Calculated properties

| compound | space group | system | observed | theory | remark | result |
|---|---|---|---|---|---|---|
| SnO | Cmc21, no. 36 | under 2 GPa | - | SCAN | - | hole conductivity effective mass (directional harmonic mean) 0.877 m0 |
| ordered GaSe0.75S0.25 | R3m, no. 160 | biaxially strained by +0.8% in the (0001) plane | - | PBE+D3(BJ) | - | out-of-plane strain normal to (0001) -0.506 % |
| NbVSe4 | P21/c, no. 14 | - | - | DFT-r2SCAN | - | ρ_calc 5.963 g cm⁻³; mean nearest-neighbour distance 2.535 Å; cell length a 6.643 Å; b 6.427 Å; lattice parameter c 6.658 Å; interaxial angle β in the conventional cell 115.8 degrees |
| ordered Mg0.25Zn0.75O | Cm, no. 8 | biaxially strained by +3% in the (001) plane | - | DFT-PBEsol | - | hole conductivity effective mass (directional harmonic mean) 0.562 m0 |
| InSc2YN4 | P4mm, no. 99 | under 5 GPa | - | DFT-PBE | - | V/N 12 Å3/atom |
| Ge2ZrTiO8 | P2, no. 3 | biaxially strained by +1.5% in the (001) plane | - | DFT-PBE | doubtful | hole conductivity effective mass (directional harmonic mean) 2.980 m0 |
| HfZrBa2O6 | Fm-3m, no. 225 | - | - | DFT-PBEsol | - | V/N 15 Å3/atom |
| MoNbSe2S2 | P3m1, no. 156 | P3m1 ordering, 20% unlike pairs | - | GFN1-xTB (tight binding) | - | V/N 18 Å3/atom |
| niccolite (NiAs) | - | - | volume = 14.07 Å³/atom (diffraction) | DFT-PBEsol | - | V/N 14 Å3/atom |
| ordered Ta0.5Nb0.5C | P-3m1, no. 164 | lattice fixed to that of TaMoC2 | - | DFT-PBEsol | - | density of states within about 0.2 eV of the Fermi energy 0.681 states/eV per atom; average Fermi velocity 3.683 10⁵ m/s |
| ordered Ni2Ge0.25Si0.75 | Pm, no. 6 | under uniaxial strain of -3.6% in the [001] direction, other dimensions fixed | - | DFT-PBE | - | density of states within about 0.4 eV of the Fermi energy 0.408 states/eV per atom; E_strain 15.76 meV atom⁻¹; uniaxial stress (tension positive) -13.04 GPa |
| AlB3N4 | R3m | at 1.5 GPa | - | DFT-PBE | - | ΔV/V0 -0.502 % |
| diamond cubic Si | Fd-3m | - | band gap = 1.12 eV (adamantine, 300 K) | DFT-r2SCAN | - | calculated band gap 0.8 eV |
| MnFeNi2 | Cmmm | - | - | DFT-PBEsol | - | cell length a 4.941 Å; b 7.085 Å; lattice parameter c 2.471 Å; ρ_calc 8.759 g cm⁻³; mean nearest-neighbour distance 2.471 Å; minimum first-shell distance around Mn 2.471 Å |
| Cr9YSi4 | I4/mcm, no. 140 | - | - | DFT-PBE | - | largest atomic spin magnetic moment 0.000 Bohr magnetons |
| alpha-Ga2O3 | R-3c | - | band gap = 5.1 eV (α, corundum) | DFT (LDA) | - | calculated band gap 3.0 eV |